Computed values

huntite-type LaFe3B4O12, +0.75% isotropic strain within the (0001) plane; DFT (PBEsol) (remark: not the ground state); mean atomic volume: 10.3 Å^3/atom; vs measured: unstrained LaFe3B4O12 (R32): volume 10.09 Å³/atom (diffraction)
tetragonal InGaAl2N4 in P-42m, at 2.5 GPa; hybrid DFT (HSE06); computed electronic band gap: 3.06 eV
Mo2SSe3, sheet, +1.6% in-plane biaxial strain; DFT (r2SCAN) (remark: doubtful); CBM depth below vacuum: 4.52 eV
orthorhombic BaHgGeSe4 in Ama2, shear strain of +1.8% between the [001] and [010] directions; DFT (LDA); computed direct band gap: 1.236 eV; vs measured: unstrained BaHgGeSe4 (Ama2): band gap 2.49 eV (powder)